Calculated properties

As measured, C2CuK2O6 (Fdd2) at ambient pressure has a volume of 14.11 Å³/atom (diffraction).
Task: estimate the DFT (PBEsol) result for C2CuK2O6 (space group Fdd2, No. 43) (under 6 GPa pressure).
Answer: V/N 12.1 A^3/atom

Task: estimate the PET-OMat-S (machine-learned potential) result for Co2Nb3Si4W (space group C2, No. 5) (remark: without LO-TO splitting).
Answer: highest Γ-point phonon frequency 483 1/cm

Q: What does PET-OMAD-S (machine-learned potential) give for Ag5Au2 (space group C2/m) (+2% biaxial strain in the (100) plane, other dimensions held)?
A: The E(ε) − E(0) is 10.61 meV/atom and the mean in-plane stress (negative in compression) is 4.889 GPa.

Task: estimate the r2SCAN+D3(BJ) result for alpha-tetrathiafulvalene (C6H4S4) (biaxially strained by +1.5% in the (001) plane).
Answer: reciprocal of the direction-averaged inverse hole effective mass 2.302 mₑ

Q: What does r2SCAN+rVV10 give for CO2 (space group Cmce, No. 64)?
A: The E_form is -1.40 eV per atom.

Q: What does rVV10 give for CuGeY (space group P-6m2, No. 187)?
A: The density of electronic states g(E) within roughly 0.2 eV on either side of the Fermi level is 0.584 states/eV per atom and the mean magnitude of the group velocity on the Fermi surface is 4.858 10⁵ m/s.

Q: What does DFT-LDA give for Mg3Se5TeZn3 (space group P3m1, No. 156)?
A: The V/N is 24.6 A^3/atom.

Task: estimate the optB88-vdW result for Te8W5 (space group C2/m, No. 12).
Answer: density of electronic states g(E) within roughly 0.4 eV on either side of the Fermi level 0.583 states/eV per atom

Q: What does r2SCAN meta-GGA give for Cs2CaMn2Te4 (space group C2/m) (remark: doubtful)?
A: The reciprocal of the direction-averaged inverse hole effective mass is 0.630 mₑ.

Q: What does r2SCAN meta-GGA give for Lu3PdNi2 (space group P4/mmm) (on the lattice of Sc3PdNi2)?
A: The nearest-neighbor distance averaged over all atoms is 2.749 Å and the mean first-shell distance ⟨R⟩ for the Lu site is 2.919 Å.

When unstrained AgInSe2 (I-42d) is measured, the volume is 27.00 Å³/atom (diffraction).
Q: What does OFR2 give for chalcopyrite AgInSe2 (space group I-42d) (+0.5% biaxial strain in the (110) plane)?
A: The V/N is 27.5 A^3/atom.

Task: estimate the HSE12s result for ClErLa2O4 (space group P4/mmm, No. 123) (remark: not the ground state; doubtful).
Answer: calculated VBM–CBM gap 3.90 eV

In experiments on AgC2N3 (Pnma) at ambient pressure, the volume is 14.53 Å³/atom (diffraction).
Q: What does DFT (PBEsol) give for AgC2N3 (space group Pnma, No. 62) (under 4 GPa pressure)?
A: The V/N is 12.3 A^3/atom.

Task: estimate the r2SCAN meta-GGA result for Ga2Ir2NiSiTi3 (space group Amm2, No. 38).
Answer: V/N 14.3 A^3/atom

Task: estimate the r2SCAN meta-GGA result for Sc5Sb4Se (space group I4/m).
Answer: V/N 24.5 A^3/atom

Q: What does r2SCAN+D3(BJ) give for ordered Zr0.5Ti0.5S3 (space group P-1, No. 2)?
A: The calculated density is 3.505 g/cc, the nearest-neighbor distance averaged over all atoms is 2.277 Å, the lattice parameter a is 6.154 Å, the b is 6.175 Å, the cell length c is 9.551 Å and the average S-site bond length (4 nearest neighbors) is 2.562 Å.

Q: What does r2SCAN-L give for Ni4ZnO8 (space group R-3m)?
A: The magnetic moment is 0.14 Bohr magnetons per atom.

Q: What does r2SCAN meta-GGA give for BaH3In3Ra2Si3 (space group R3, No. 146)?
A: The E_form is -0.42 eV per atom.

As measured, unstrained BaNiO3 (P63/mmc) has a volume of 13.20 Å³/atom (diffraction).
Task: estimate the DFT (PBEsol) result for 2H-BaNiO3 (biaxially strained by +2% in the (11-20) plane).
Answer: V/N 13.3 A^3/atom

Q: What does DFT (PBEsol) give for As2Se5Sn2 (space group P-3m1, No. 164) (P-3m1 ordering, 0% unlike pairs) (remark: doubtful: it includes the strain energy of another functional's geometry)?
A: The energy per atom referenced to the P-3m1-ordered phase with 29% unlike pairs is 34.72 meV/atom.

Task: estimate the DFT (PBEsol) result for AsBa2Cu2P (space group P-6m2, No. 187).
Answer: density of electronic states g(E) within roughly 0.2 eV on either side of the Fermi level 0.169 states/eV per atom

Task: estimate the MACE-MPA-0 (machine-learned potential) result for O3PtZn (space group Cmmm, No. 65) (remark: without LO-TO splitting).
Answer: highest Γ-point phonon frequency 624 1/cm

Q: What does HSE06 hybrid DFT give for CaO7V2Zn (space group C2, No. 5)?
A: The calculated density is 3.629 g/cc, the nearest-neighbor distance averaged over all atoms is 1.776 Å, the lattice parameter a is 6.977 Å, the b is 8.805 Å, the cell length c is 4.858 Å and the cell angle beta (conventional cell) is 101.7 degrees.

Task: estimate the r2SCAN meta-GGA result for Mg3SnSe2Te2 (space group R3m) (-2.4% biaxial strain in the (11-20) plane).
Answer: cell length c 39.85 Å, calculated density 5.166 g/cc, nearest-neighbor distance averaged over all atoms 2.804 Å, shortest Te–neighbor distance in the first coordination shell 2.864 Å, longest Te–X distance (X = first-shell neighbor) 3.094 Å and strain perpendicular to the (11-20) plane 1.913 %

Q: What does SevenNet-0 (machine-learned potential) give for UAl3 (space group Pm-3m) (+2.25% uniaxial strain along [001], other dimensions held) (remark: not the ground state)?
A: The E(ε) − E(0) is 4.006 meV/atom and the applied uniaxial stress (σ > 0 for tension) is 2.890 GPa.

Task: estimate the rVV10 result for C4H10N4S2 (space group P21/c).
Answer: calculated direct band gap 3.272 eV

Experimentally, Ti (P63/mmc) has a shear modulus of 45 GPa. Experimentally, Ti (hcp, P63/mmc) has a Young's modulus of 110 GPa.
Q: What does DFT (PBEsol) give for fcc Ti?
A: The density of electronic states g(E) within roughly 0.2 eV on either side of the Fermi level is 1.645 states/eV per atom, the mean magnitude of the group velocity on the Fermi surface is 3.571 10⁵ m/s, the G_Hill is 38.02 GPa, the Hill Young's modulus E_H is 102.7 GPa, the elastic modulus C11 is 139.9 GPa and the elastic modulus C12 is 101.5 GPa.

Q: What does WC give for Ag2CuIn2 (space group C2/m, No. 12) (+3% biaxial strain parallel to (010), zero out-of-plane strain)?
A: The density of electronic states g(E) within roughly 0.2 eV on either side of the Fermi level is 0.326 states/eV per atom.

Task: estimate the r2SCAN meta-GGA result for Cs2F2I4Sn (space group I4/mmm, No. 139).
Answer: E_form -1.75 eV per atom

Q: What does DFT (PBEsol) give for CdGa4Sb4Se (space group R3m)?
A: The V/N is 28.5 A^3/atom.

Task: estimate the SOGGA result for TaCo (space group Pm-3m) (-3% biaxial strain in the (001) plane) (remark: not the ground state).
Answer: density of electronic states g(E) within roughly 0.2 eV on either side of the Fermi level 1.285 states/eV per atom, mean magnitude of the group velocity on the Fermi surface 3.483 10⁵ m/s, spin polarization near E_F -9.63 %, maximum spin magnetic moment on a single atom 0.826 μ_B, orbital magnetic moment of the most magnetic element 0.069 μ_B and E(ε) − E(0) -6.139 meV/atom

Task: estimate the DFT (PBEsol) result for S3Se4Zn7 (space group Imm2, No. 44) (+1% biaxial strain parallel to (001), zero out-of-plane strain).
Answer: reciprocal of the direction-averaged inverse hole effective mass 0.298 mₑ, E(ε) − E(0) 1.670 meV/atom and mean in-plane stress (negative in compression) 1.464 GPa